DFT results

LDA+SOC gives 4Hb-tantalum(IV) sulfide (under biaxial strain of +0.5% in the (0001) plane) a D(E) averaged from about 0.4 eV below to about 0.4 eV above EF of 0.541 states/eV per atom.
HSE predicts that SnZn4Se5 (I-4m2, No. 119) has a computed smallest direct gap of 1.710 eV.
EAM (force field) predicts that W3Cu2Al4 (C2/m, No. 12) has an incompressibility of 117 GPa.
In the lab, CO2 (Pa-3) at ambient pressure shows a volume of 14.82 Å³/atom (150 K, diffraction). DFT-LDA gives CO2 (P42/mnm) (at 1 GPa) a V/N of 11.2 Å^3/atom.
PET-OMat-S (machine-learned potential) predicts that Cd3Y3AgCuZn (P-6, No. 174) has a V/N of 22.2 Å^3/atom.
DFT-LDA gives Sr2TaO4 (I4/mmm, No. 139) (under uniaxial strain of +3% in the [100] direction, other dimensions fixed) a D(E) averaged from about 0.2 eV below to about 0.2 eV above EF of 0.365 states/eV per atom.
Experiment gives U3As4 (I-43d) a bulk modulus of 121 GPa. PET-OMat-S (machine-learned potential) gives U3As4 (I-43d) an incompressibility of 97 GPa.
GGA-PBEsol predicts that ordered CaHf0.5Ti0.5O3 (I4/m, No. 87) has a V/N of 11.9 Å^3/atom.
In the lab, Nb2Ge (phase not stated) shows a band gap of 0 eV (a metal, no gap). GGA-PBEsol gives Nb2Ge (I4/mmm, No. 139) a computed band gap Eg of 0.00 eV.
r²SCAN gives MoO2 (molybdenum(IV) oxide) (Pa-3, No. 205) (constrained to the RuO2 lattice) an incompressibility of 415 GPa.
HSE predicts that Mn4Pt2CuAg (C222) (+2% biaxial strain in the (001) plane) has a D(E) averaged from about 0.2 eV below to about 0.2 eV above EF of 0.291 states/eV per atom, a spin polarization near the Fermi level of -0.77 % and a largest local magnetic moment (spin contribution) of 4.322 μ_B.
GGA-PBEsol predicts that LaNbO4 (lanthanum orthoniobate) (I41/a, No. 88) has an electron effective mass of 2.22 mₑ.